Simulation summary

Calculations on tetragonal Zr5Te4 (2 1 0) in #87 with r²SCAN yield a surface energy of 0.6 J/m2.

Calculations on tetragonal CdAg2SiS4 in #121 (start: r²SCAN) with G0W0 from r²SCAN yield a least direct gap by G0W0 from r2SCAN of 2.37 eV and an excess of the least direct gap over the band gap by G0W0 from r2SCAN of 0.11 eV. In experiments on CdAg2SiS4 (Pmn21), the band gap is 2.56 eV (powder, diffuse reflectance).

Calculations on tetragonal ZnBeGe2Sb4 in #121 with Boltzmann equation in the hybrid HSE06 (remark: without scattering by electrons; metallic, and in good metals electrons carry most of the heat; the lattice part leaves out scattering by electrons, so may be too high) yield a ratio of the best direction's lattice thermal conductivity to the worst's at 300 K by the Boltzmann equation in HSE06 of 1.13, a lattice thermal conductivity in its worst direction at 300 K by the Boltzmann equation in HSE06 of 24.62 W/(m K) and a mean lattice thermal conductivity in HSE06 at 300 K of 26.84 W/(m K).

Calculations on cubic TaTi7N8 in #225 with r²SCAN yield a bulk modulus of 302 GPa.

With AMSET without the carriers' screening of phonons (r²SCAN's bands fitted to HSE06's, with spin-orbit coupling), we obtain for tetragonal ZnAg2SiTe4 in #82 a mobility of holes at 600 K by AMSET of 46 cm²/(V s), a peak power factor with holes at 600 K by AMSET of 17.4 μW/(cm K²), a Seebeck coefficient with 10¹⁹ holes per cm³ at 600 K by AMSET of 359 μV/K, a peak figure of merit with holes at 600 K for an assumed lattice of 0.62, a mobility of holes at 600 K by AMSET along the second-best axis of 43 cm²/(V s) and a rate at which polar phonons scatter holes in the pure crystal at 600 K of 64.7 per ps.

With G0W0 from r²SCAN, we obtain for monoclinic Cd2Mg2Te3Se in #5 a complexity factor of the holes by G0W0 of 1.1, a hole mass by G0W0, in the lightest direction of 0.47 mₑ, a hole mass by G0W0, in the heaviest direction of 1.21 mₑ, an assured complexity factor of the holes by G0W0 of 1.1 and an assured density-of-states mass of the holes by G0W0 of 0.73 mₑ.

With the Bethe-Salpeter equation (on r²SCAN's bands, from G0W0's gap), we obtain for yttrium gallium garnet (Y3Ga5O12) (gap: G0W0) a computed photon energy of the first bright exciton (counted from G0W0's gap) of 5.75 eV.

Calculations on cubic Rh3Hf in #221 with r²SCAN yield a density of 13.47 g/cm³, an energy above competing phases of -94 meV/atom, a cohesive energy of 6.45 eV/atom and a states at Fermi level of 0.80 per eV per atom.

Calculations on the (10-10) facet of hexagonal zirconium monotelluride (ZrTe) in #187 with r²SCAN yield a surface energy of 1.3 J/m2.

With GGA-PBEsol, we obtain for tetragonal Ga2GeTe in #122 a magnetic moment of 0.0 μB/atom.

With HSE06+D3, we obtain for rhombohedral lanthanum tungsten nitride (LaWN3) in #161 a formation energy of -1.1 eV/atom.

With r²SCAN, we obtain for rhombohedral SnLi4 (0001) in #166 a work function of 2.3 eV.

Calculations on orthorhombic ZrIr2Si (1 3 1) in #63 with r²SCAN yield a surface energy of 2.1 J/m2.

Calculations on orthorhombic V4SiN3 in #63 (start: r²SCAN) with G0W0 from r²SCAN yield a lifetime of electrons at 2 eV by G0W0 of 2.52 fs, an inelastic mean free path of electrons at 2 eV by G0W0 of 0.3 nm, a lifetime of holes at 2 eV by G0W0 of 2.0 fs, an inelastic mean free path of holes at 2 eV by G0W0 of 0.5 nm and an inelastic mean free path of electrons at 5 eV by G0W0 of 0.2 nm.

Calculations on 1T-hafnium disulfide in #164 (temperature: 300) with HSE06+D3 yield a lattice thermal conductivity in its best direction at 300 K by the Boltzmann equation in HSE06 of 19.87 W/(m K), a mean lattice thermal conductivity with one isotope of each element at 300 K by the Boltzmann equation in HSE06 of 14.87 W/(m K), a share of the heat-carrying phonons' scattering that is by four-phonon collisions at 300 K by the Boltzmann equation in HSE06 of 5.5 %, a free path beyond which half of the heat is carried at 300 K by the Boltzmann equation in HSE06 of 79.5 nm, a lattice thermal conductivity along a at 300 K by the Boltzmann equation in HSE06 of 19.87 W/(m K) and a lattice thermal conductivity along b at 300 K by the Boltzmann equation in HSE06 of 19.87 W/(m K).

With r²SCAN+U, we obtain for tetragonal copper(II) gallate (CuGa2O4) in #141 a density of 6.20 g/cm³ and an energy above competing phases of 51 meV/atom. In experiments on CuGa2O4 (spinel, Fd-3m), the density is 6.17 g/cm³ (X-ray density).

With r²SCAN, we obtain for monoclinic Ti5HfC3 in #12 a computed band gap of 0.0 eV.

Calculations on Ba3Ga4O9 in P-1 with G0W0 from r²SCAN yield a computed least direct gap by G0W0, before the exciton of 5.53 eV.

With r²SCAN, we obtain for tetragonal titanium(III) oxyfluoride (TiOF) in #123 a least plasma energy over polarisations of 3.40 eV, a ratio of the second-greatest to the greatest of the three principal plasma energies of 1, a share of sunlight that a flat surface absorbs of 32 %, a transmittance of daylight through a film 10 nm thick of 90 %, a plasmonic quality −ε1/ε2 at 633 nm of 4.65 and a reflectance at 633 nm of 60 %.

With Meep, on r²SCAN, we obtain for rhombohedral Ti3AgSe6 in #148 a wire-grid extinction ratio at 248 nm of 24.1 dB and a wire-grid transmittance at 248 nm of 44 %.

With r²SCAN, we obtain for trigonal HgAs2O6 in #162 a magnetic moment of 0.0 μB/atom.

Calculations on tetragonal NbCs4O4 (1 0 0) in #82 with r²SCAN+rVV10 yield a surface energy of 0.1 J/m2.

With r²SCAN, we obtain for YNi5Ge3 in Pnma a share of the positive part of the expansion at 300 K that modes with a negative Grüneisen parameter cancel, by r2SCAN of 0.00 %, a mean linear thermal expansion at 300 K in the full quasi-harmonic approximation by r2SCAN of 12.3 10⁻⁶/K and a thermal stress on silicon for each kelvin (from the expansion by r2SCAN) of 2.06 MPa/K.

Calculations on hexagonal CaAl9TiO18B in #176 (element: Ca) with r²SCAN, harmonic yield a lowest optical phonon at Γ (negative if imaginary) by r2SCAN of 17 cm⁻¹, a highest phonon at Γ without the LO shift by r2SCAN of 1342 cm⁻¹, a lowest phonon among the waves that double the cell (negative if imaginary) by r2SCAN of 28 cm⁻¹, a most imaginary phonon (negative, or 0 if there is none) by r2SCAN of 0 cm⁻¹, a top of the phonon spectrum by r2SCAN of 1364 cm⁻¹ and a mean phonon frequency by r2SCAN of 496 cm⁻¹.